ZnCoPb$_2$O$_4$ in P4/mmm, tetragonal by DFT (PBEsol) => length of lattice vector a 3.857 Å, c 7.914 Å, D$_{calc}$ 8.501 g/cc, mean nearest-neighbor separation 2.030 Å
AgAlO2 in Pna21, +2.4% biaxial strain in the (010) plane by DFT (PBEsol) => length of lattice vector a 5.479 Å, lattice parameter b 6.710 Å, c 5.578 Å, D$_{calc}$ 5.404 g/cc, mean nearest-neighbor separation 1.906 Å, shortest bond length from Ag to its first coordination sphere 2.303 Å [observed: AgAlO2 (Pna21): a = 5.431, b = 6.98, c = 5.375 Å (diffraction, on the paper's own axes)]
Cs4Mn3ZnF12 in R-3m by PBE+U => length of lattice vector a 6.314 Å, c 31.02 Å
SrSi6N8 in Imm2 by DFT (r2SCAN) => length of lattice vector a 7.878 Å, lattice parameter b 9.284 Å, c 4.812 Å, D$_{calc}$ 3.474 g/cc, mean nearest-neighbor separation 1.776 Å, shortest bond length from Si to its first coordination sphere 1.672 Å [observed: a = 7.855, b = 9.26, c = 4.801 Å (single crystal, single-crystal X-ray diffraction, on the paper's own axes)]
alpha-vanadium pentoxide in Pmmn, orthorhombic, -0.5% biaxial strain parallel to (100) by DFT (PBEsol) => length of lattice vector a 3.551 Å, lattice parameter b 11.47 Å, c 4.313 Å, D$_{calc}$ 3.437 g/cc, mean nearest-neighbor separation 1.692 Å, shortest bond length from O to its first coordination sphere 1.583 Å [observed: V2O5 (alpha, orthorhombic layered, Pmmn): a = 11.512, b = 4.371, c = 3.564 Å (Pmnm setting, X-ray diffraction, on the paper's own axes); unstrained V2O5 (rhombic, Pmmn): density 3.357 g/cm³ (291 K)]
SnIn$_4$Cu$_3$ in P4mm, tetragonal by PBE+D3(BJ) => length of lattice vector a 3.102 Å, c 16.09 Å, D$_{calc}$ 8.243 g/cc, mean nearest-neighbor separation 2.826 Å
Sn2GeSi in Pmm2, +1% biaxial strain in the (001) plane by DFT-LDA => length of lattice vector a 4.234 Å, lattice parameter b 4.287 Å, c 5.973 Å, D$_{calc}$ 5.179 g/cc, mean nearest-neighbor separation 2.538 Å, shortest bond length from Sn to its first coordination sphere 2.585 Å
TiAlO₃ in No. 161, uniaxial strain ∥ [11̄00]: +3% by DFT (PBEsol) => length of lattice vector a 5.058 Å, c 13.27 Å, D$_{calc}$ 4.259 g/cc, mean nearest-neighbor separation 1.899 Å, shortest bond length from Ti to its first coordination sphere 1.995 Å, longest Ti bond length in the first coordination shell 2.114 Å
Al$_3$As$_2$Sb in I-4m2, tetragonal, atomic ordering with Imm2 symmetry by DFT (r2SCAN) => length of lattice vector a 4.134 Å, c 17.53 Å, D$_{calc}$ 3.908 g/cc, mean nearest-neighbor separation 2.509 Å
Al$_3$GaIn$_2$P$_2$N$_4$ in P1, triclinic by DFT (PBE) => length of lattice vector a 5.663 Å, lattice parameter b 6.034 Å, c 6.088 Å, D$_{calc}$ 4.548 g/cc, mean nearest-neighbor separation 2.048 Å, shortest bond length from Ga to its first coordination sphere 1.950 Å
Al$_7$Cu$_3$Co$_4$ in P3m1, trigonal, -0.8% uniaxial deformation along [11-20] by DFT (PBE) => length of lattice vector a 2.750 Å, c 28.30 Å, D$_{calc}$ 5.544 g/cc, mean nearest-neighbor separation 2.472 Å, shortest bond length from Al to its first coordination sphere 2.432 Å, longest Al bond length in the first coordination shell 2.852 Å
GaInSeTe in Fmmm, orthorhombic, +1.5% biaxial strain parallel to (001) by DFT (r2SCAN) => length of lattice vector a 6.684 Å, lattice parameter b 11.93 Å, c 11.77 Å, D$_{calc}$ 5.537 g/cc, mean nearest-neighbor separation 2.721 Å, shortest bond length from Ga to its first coordination sphere 2.442 Å
MnSnO$_3$ (manganese metastannate) in R3c, rhombohedral, under 2.5 GPa pressure by DFT (PBEsol) => length of lattice vector a 5.363 Å, c 13.98 Å, D$_{calc}$ 6.339 g/cc, mean nearest-neighbor separation 2.053 Å, mean distance d$_{avg}$ of the 6 nearest atoms from the Sn site 2.086 Å
HfSi$_3$O$_8$ in Fmm2, orthorhombic, under 3 GPa pressure by DFT (PBEsol) => length of lattice vector a 5.433 Å, lattice parameter b 12.84 Å, c 13.68 Å, D$_{calc}$ 2.720 g/cc, mean nearest-neighbor separation 1.630 Å
Ga4AsP3 in P-43m by DFT (PBE) => length of lattice vector a 5.563 Å, D$_{calc}$ 4.308 g/cc, mean nearest-neighbor separation 2.402 Å, shortest bond length from As to its first coordination sphere 2.452 Å, longest As bond length in the first coordination shell 2.452 Å
MnRb$_3$F$_7$ in P4/mbm, tetragonal by PBE+U => length of lattice vector a 8.216 Å, c 5.988 Å [observed: a = 8.05, c = 5.89 Å (K3SiF7 type)]
α-silicon nitride in P31c, trigonal by DFT (PBEsol) => length of lattice vector a 7.771 Å, c 5.633 Å, D$_{calc}$ 3.163 g/cc, mean nearest-neighbor separation 1.731 Å, min. NN distance for Si 1.726 Å [observed: a = 7.758, c = 5.623 Å (α, single crystal), density 3.2 g/cm³ (α, ceramic, hot pressed)]
Co$_3$Ca$_2$P$_4$ in I4/mmm, tetragonal by DFT (PBE) => length of lattice vector a 3.802 Å, c 38.49 Å
Ni$_{11}$Co$_2$La$_3$Si$_2$ in Cmmm, orthorhombic by DFT (PBE) => length of lattice vector a 5.145 Å, lattice parameter b 8.862 Å, c 11.40 Å
TaTe$_4$ (tantalum tetratelluride) in P4/mcc, tetragonal by DFT (r2SCAN) => length of lattice vector a 6.625 Å, c 6.923 Å, D$_{calc}$ 7.556 g/cc, mean nearest-neighbor separation 2.892 Å [observed: a = 6.51, c = 6.81 Å (powder X-ray diffraction)]
ordered Sn$_{0.125}$Ge$_{0.125}$Si$_{0.75}$ in P-42m, tetragonal by DFT (PBEsol) => length of lattice vector a 5.595 Å, c 5.601 Å, D$_{calc}$ 3.408 g/cc, mean nearest-neighbor separation 2.402 Å, shortest bond length from Si to its first coordination sphere 2.378 Å, longest Si bond length in the first coordination shell 2.529 Å
Pb$_2$ZrTiO$_6$ (PZT 50/50) in P4mm, tetragonal by DFT-LDA => length of lattice vector a 3.967 Å, c 8.290 Å, D$_{calc}$ 8.268 g/cc, mean nearest-neighbor separation 2.057 Å, shortest bond length from Zr to its first coordination sphere 1.974 Å, longest Zr bond length in the first coordination shell 2.035 Å
SnTiPb$_2$O$_6$ in Pmm2, orthorhombic, +2% biaxial strain parallel to (100) by DFT (PBEsol) => length of lattice vector a 3.941 Å, lattice parameter b 8.094 Å, c 4.228 Å, D$_{calc}$ 8.334 g/cc, mean nearest-neighbor separation 2.053 Å, shortest bond length from Ti to its first coordination sphere 1.762 Å
TiAl (titanium aluminide) in C2/m, monoclinic by DFT (PBEsol) => length of lattice vector a 9.988 Å, lattice parameter b 2.935 Å, c 4.738 Å, D$_{calc}$ 3.921 g/cc, mean nearest-neighbor separation 2.738 Å, cell angle beta (conventional cell) 114.1 degrees [observed: TiAl (P4/mmm): density 3.8 g/cm³]
ScAlO$_3$ (scandium aluminate) in C2/m, monoclinic, -3% uniaxial deformation along [010] by DFT (PBE) => length of lattice vector a 11.12 Å, lattice parameter b 2.932 Å, c 6.644 Å, D$_{calc}$ 3.805 g/cc, mean nearest-neighbor separation 1.916 Å, shortest bond length from O to its first coordination sphere 1.816 Å [observed: unstrained ScAlO3 (perovskite, Pnma): density 4.28 g/cm³]
MnCrP$_2$S$_6$ in C2, monoclinic, +0.5% biaxial strain parallel to (001) by rev-vdW-DF2 => length of lattice vector a 5.926 Å, lattice parameter b 10.27 Å, c 6.547 Å, D$_{calc}$ 3.157 g/cc, mean nearest-neighbor separation 2.155 Å, shortest bond length from P to its first coordination sphere 2.073 Å
SnGe2SiO8 in P3, at 10 GPa by DFT (PBE) => length of lattice vector a 4.885 Å, c 9.191 Å, D$_{calc}$ 3.672 g/cc, mean nearest-neighbor separation 1.688 Å, shortest bond length from Si to its first coordination sphere 1.588 Å, longest Si bond length in the first coordination shell 1.622 Å
GaB5N4P2 in Cm by PBE+D3(BJ) => length of lattice vector a 14.63 Å, lattice parameter b 2.806 Å, c 9.021 Å, D$_{calc}$ 2.701 g/cc, mean nearest-neighbor separation 1.572 Å, cell angle beta (conventional cell) 126.7 degrees
ordered Ta$_{0.25}$Nb$_{0.75}$P in C2, monoclinic, -1.5% biaxial strain parallel to (001) by DFT (PBEsol) => length of lattice vector a 4.623 Å, lattice parameter b 11.11 Å, c 4.724 Å, D$_{calc}$ 7.987 g/cc, mean nearest-neighbor separation 2.484 Å, shortest bond length from Nb to its first coordination sphere 2.484 Å
TiWO5 in Pmm2, +1.6% uniaxial strain along [010] by DFT (r2SCAN) => length of lattice vector a 3.800 Å, lattice parameter b 12.87 Å, c 3.800 Å, D$_{calc}$ 5.571 g/cc, mean nearest-neighbor separation 1.821 Å, shortest bond length from Ti to its first coordination sphere 1.746 Å
Li3FeN2 in Ibam by DFT (PBEsol) => length of lattice vector a 4.753 Å, lattice parameter b 9.399 Å, c 4.612 Å, D$_{calc}$ 3.375 g/cc, mean nearest-neighbor separation 1.974 Å, shortest bond length from N to its first coordination sphere 1.888 Å [observed: a = 4.872, b = 9.677, c = 4.792 Å (powder, X-ray diffraction, on the paper's own axes)]
AlInAsSb in Pmm2, orthorhombic, -0.75% biaxial strain parallel to (100) by DFT (PBE) => length of lattice vector a 4.375 Å, lattice parameter b 4.368 Å, c 6.146 Å, D$_{calc}$ 4.786 g/cc, mean nearest-neighbor separation 2.609 Å, shortest bond length from Sb to its first coordination sphere 2.667 Å